Calculated properties

ordered In0.6Al0.4P0.6As0.4 [Imm2] | HSE06 | cell parameter a: 4.098 Å | cell parameter along the b axis: 4.108 Å | c lattice constant: 29.09 Å | density: 4.348 g cm⁻³ | avg. NN distance r_NN: 2.491 Å | min. P–1NN distance: 2.409 Å
As2 Li2 Na1 Y1 [P-3m1] | r2SCAN | volume: 19.1 Å3/atom
Ta2VAlN2 [P4/nmm] | OFR2 | volume: 11.8 Å3/atom
Al2 As4 B1 In1 [Amm2], on the lattice of InAl2BP4 | HSE06 | theoretical minimum direct band gap: 0.707 eV
Br1 I1 Pb1 [R-3m], +2% biaxial strain in the (0001) plane, other dimensions held | rVV10 | elastic strain energy: 3.954 meV atom⁻¹ | average of the two in-plane principal stresses (tension taken as positive): 0.775 GPa
Ta2TiMoSi4 [Pmm2] | PET-OMAD-S (machine-learned potential) (remark: without LO-TO splitting) | ω_max(Γ): 424 1/cm
Cd1 Cs2 S2 [Ibam], +1.6% biaxial strain in the (010) plane | r2SCAN | volume: 36.0 Å3/atom
Mg2 O8 V3 [P6_3mc], on the lattice of Mg2Mo3O8 | r2SCAN | magnetic moment: 0.23 μ_B/atom
Mg1 Sr1 Zn4 [P6/mmm] | HSE06 | K_0: 46 GPa
γ-Ge3N4 [Fd-3m], -1% uniaxial strain along [001] | PET-OMAD-S (machine-learned potential) | elastic strain energy: 0.821 meV atom⁻¹ | σ (uniaxial, tension positive): -2.674 GPa
monoclinic ZnMoO4 | PBEsol | volume: 10.8 Å3/atom [lab value: ZnMoO4 (P-1): volume 14.27 Å³/atom (diffraction)]
Ag1 Cs1 F4 Rb2 [Imm2] | PBEsol | volume: 21.5 Å3/atom
Ag2 Ca1 Se4 Sn1 [I-4] | r2SCAN | volume: 29.6 Å3/atom
BaPb3S4 [Cmmm] | PBEsol | wavenumber of the lowest-lying optical phonon at the Brillouin zone centre (negative if imaginary): -43.25 1/cm
Mo1 Pt2 [Immm], -2% uniaxial strain along [010] | MEAM (force field) | wavenumber of the lowest-lying optical phonon at the Brillouin zone centre (negative if imaginary): 94.45 1/cm
Al1 Ti1 Zn1 [P-6m2] | LDA | DOS near E_F (about ±0.2 eV): 0.444 states/eV per atom | mean Fermi velocity ⟨v_F⟩: 3.544 10⁵ m/s
ordered GdCoSi1.5Ge1.5 [C2] | PBEsol | volume: 16.3 Å3/atom
Mg3 Rh2 Sc3 [P-62m] | PET-OMat-S (machine-learned potential) | elastic stiffness c11: 112.7 GPa | elastic stiffness c12: 57.96 GPa | elastic stiffness c13: 58.99 GPa | elastic stiffness c33: 95.52 GPa | elastic stiffness c44: -10.33 GPa
Al1 Ir2 Zn1 [P4/mmm] | PET-OMat-S (machine-learned potential) | formation energy per atom: -0.60 eV atom⁻¹
ordered AgGaS0.5Se1.5 [C2] | optPBE-vdW | volume: 25.0 Å3/atom
Be1 Bi4 Cd1 Pb2 [I-4] | HSE06 | theoretical E_gap: 0.00 eV
In1 Pb1 Te1 [R-3m] | LAK | DOS near E_F (about ±0.2 eV): 0.149 states/eV per atom
ordered MoS0.5SeTe0.5 [Pm], +1% biaxial strain in the (001) plane | HISS | theoretical minimum direct band gap: 1.880 eV
tetragonal FeSi2, -2.4% biaxial strain in the (001) plane | HSE06 | wavenumber of the lowest-lying optical phonon at the Brillouin zone centre (negative if imaginary): 243.5 1/cm
Al1 Ga1 N3 Sc1 [P3m1] | TM | CBM effective mass: 0.47 m₀
Au2 Ta1 Zr5 [P-4m2] | PET-OMat-S (machine-learned potential) | elastic stiffness c44: 41.37 GPa | VRH Poisson's ratio: 0.299 | speed of sound (longitudinal, polycrystalline): 4.381 km s⁻¹ | transverse wave speed c_T in a polycrystalline solid: 2.344 km s⁻¹ | θ_D from elastic constants: 284.5 K
MgSiPSb [Cc] | MACE-MPA-0+D3(BJ) (machine-learned potential) | volume: 24.4 Å3/atom
Cd1 Cs2 F6 Li1 [I4/mmm] | LDA (remark: doubtful: it includes the strain energy of another functional's geometry) | formation energy per atom: -2.53 eV atom⁻¹
CrSi2 [I4/mmm] | HSE06 | formation energy per atom: -0.10 eV atom⁻¹ [lab value: CrSi2 (P6222): formation enthalpy -80 kJ/mol (298 K)]
Au1 Rb1 S2 [Pmmm] | PBEsol (remark: doubtful) | average electronic part of the relative permittivity: 6.087 | average lattice thermal conductivity at room temperature: 2.305 W/mK | average lattice thermal conductivity of the isotopically pure crystal at room temperature: 2.335 W/mK | directionally averaged long-wavelength refractive index: 2.467
ordered Cs0.5RbNa1.5As [R-3m] | MACE-MPA-0 (machine-learned potential) (remark: without LO-TO splitting) | ω_max(Γ): 265 1/cm
Cl4 Li2 Mg1 [Cmmm] | r2SCAN (remark: doubtful) | hole effective mass m_h* harmonically averaged over directions: 1.556 m₀